DFT-PBEsol gives Nb16AgAu (C2/m, monoclinic) a Debye temperature from elastic constants of 298.8 K.
DFT-r2SCAN gives Mn4Ga2GeC (P-3m1, trigonal) a density ρ of 6.960 g cm⁻³, a mean NN distance of 2.404 Å, a unit cell dimension a of 2.896 Å, a lattice parameter c of 14.57 Å and a mean distance between the Mn site and its first-shell neighbors of 2.620 Å.
DFT-r2SCAN predicts that Nb3In (P63/mmc, hexagonal) has a N(E) within ~0.2 eV of EF of 1.174 states/eV per atom.
PBEsol+DMFT predicts that Fe3Pb4 (C2/m, monoclinic) (cell parameters taken from Fe3Sn4) has a largest lasting magnetic moment of any d shell in the paramagnetic regime of 1.698 μ_B, a maximum short-time (τ = 0) d-shell moment of 2.269 μ_B and a mass enhancement factor of 3.721.
PBE0 predicts that C8H6Se2 (P21/c) has a calculated minimum direct band gap of 3.931 eV.
DFT-HSE06 predicts that La3Cu2Zn4 (C2/m, monoclinic) (+3.6% [100]/[010] shear strain) has a calculated band gap Eg of 0.00 eV.
MS-PBEl gives TlKS (Pnma, orthorhombic) a conduction-band effective mass of 0.77 m_e.
BEEF-vdW gives C20F18N4 (P-1) a volume per atom of 12.6 Å3/atom.
DFT-PBEsol gives CoPt2Ni8 (C2/m, monoclinic) (+0.5% (010) biaxial strain) a total magnetic moment per atom of 0.69 μB per atom.
CHGNet 0.3.0 (machine-learned potential) predicts that LaNi7O12 (Im-3, cubic) has a Hill-averaged shear modulus GH of 28.64 GPa, a Young's modulus (Voigt–Reuss–Hill average) of 80.59 GPa, an elastic stiffness constant C11 of 195.4 GPa, an elastic stiffness constant C12 of 119.4 GPa, an elastic stiffness constant C44 of 23.66 GPa and a νH of 0.407.
PET-MAD-S 1.6+D3(BJ) (machine-learned potential) predicts that GeBi6Te10 (R-3m, rhombohedral) (-1.2% (0001) biaxial strain) has a ΔE vs. the undeformed cell of 1.764 meV atom⁻¹ and a mean in-plane stress (negative in compression) of -0.707 GPa.
DFT-PBEsol predicts that Fe2AgGa3 (P4/mmm, tetragonal) has a transverse elastic wave velocity in the polycrystal of 2.429 km/s and a Debye temperature from elastic constants of 344.1 K.
DFT-PBEsol predicts that ordered Rb0.5K0.5HI2 (I422, tetragonal) (I422 site ordering, fraction of unlike pairs = 33%) has an energy relative to the I422 ordering with 100% unlike pairs of -0.934 meV atom⁻¹.
DFT (LDA) predicts that TiZnSn (P63/mmc, hexagonal) (remark: doubtful) has a volume per atom of 16.8 Å3/atom.
PET-MAD-S 1.6 (machine-learned potential) predicts that TaAsP (P2/c, monoclinic) has a formation enthalpy of -0.63 eV/atom.
DFT-PBEsol gives YCo3 (R-3m, rhombohedral) (uniaxial strain ε = +1.6% along [0001]) an average lateral strain of -0.522 %.
DFT-PBEsol predicts that LuPd3B (Pm-3m) (remark: doubtful) has a density ρ of 11.09 g cm⁻³, a mean NN distance of 2.289 Å, a unit cell dimension a of 4.229 Å and a Lu-site bond length averaged over the 12 nearest neighbours of 2.990 Å. Measurements on it find a = 4.09 Å (diffraction).
PET-OMAD-S (machine-learned potential) gives Hf4Nb4Mo (I4/mmm) (-1.2% uniaxial strain along [100]) a volume per atom of 18.8 Å3/atom.
DFT-r2SCAN predicts that Pb3SnSe2Te2 (P4mm, tetragonal) has a calculated minimum direct band gap of 0.525 eV.
DFT-PBEsol gives RhNiCu3Al5 (P4mm, tetragonal) ((100)-plane biaxial strain: +2%, cell clamped out of plane) a N(E) within ~0.2 eV of EF of 0.321 states/eV per atom, a ΔE vs. the undeformed cell of 9.899 meV atom⁻¹ and a mean in-plane stress (negative in compression) of 5.837 GPa.
PET-OMat-S (machine-learned potential) gives MnRu3Ga4 (P4/mmm, tetragonal) (remark: without LO-TO splitting) a highest optical phonon frequency at Γ of 219 1/cm.
PET-OMat-S (machine-learned potential) predicts that CaMgAg4Si2S8 (Amm2, orthorhombic) (remark: without LO-TO splitting) has a highest optical phonon frequency at Γ of 503 1/cm.
optB88-vdW gives LaNiGeN (P4/nmm, tetragonal) a N(E) within ~0.2 eV of EF of 0.505 states/eV per atom.
SCAN+rVV10 gives SrMnAl6 (P4/mmm) a N(E) within ~0.2 eV of EF of 0.356 states/eV per atom, a spin polarisation of the electronic states near the Fermi level of -14.66 % and a highest spin magnetic moment among all atomic sites of 3.125 μ_B.
r2SCAN+SOC predicts that Sc2W2BC2 (P1, triclinic) has a N(E) within ~0.4 eV of EF of 0.398 states/eV per atom.
DFT-PBEsol predicts that KScC2O6 (R-3) (on the lattice of KTlC2O6) has a median energy of optical excitations of 9.108 eV.
DFT-HSE06 predicts that WIr2Co (Ama2) (remark: doubtful) has a total-energy difference E − E_Amm2 of 7.26 meV atom⁻¹.
DFT-PBE gives Mn16AlGe12 (Cm) a highest spin magnetic moment among all atomic sites of 2.670 μ_B.
DFT-PBEsol gives Ca2LaInSi (I4mm, tetragonal) (-1% (001) biaxial strain) a volume per atom of 28.0 Å3/atom.
SevenNet-l3i5 (machine-learned potential) predicts that Sc2LiGa2 (P4/mbm, tetragonal) (remark: doubtful: it relaxed to a cell whose proportions differ from the given one's by over 8%) has a Hill-averaged shear modulus GH of 21.72 GPa, a Young's modulus (Voigt–Reuss–Hill average) of 58.48 GPa, an elastic stiffness constant C11 of 83.63 GPa, an elastic stiffness constant C12 of 42.58 GPa, an elastic stiffness constant C13 of 60.96 GPa and an elastic stiffness constant C33 of 77.88 GPa.
PET-OMat-S (machine-learned potential) predicts that Rb2NiH4 (I4/mmm, tetragonal) has a K0 of 14 GPa.
DFT-PBEsol predicts that PtTeSe (Pmn21, orthorhombic) has a volume per atom of 22.8 Å3/atom.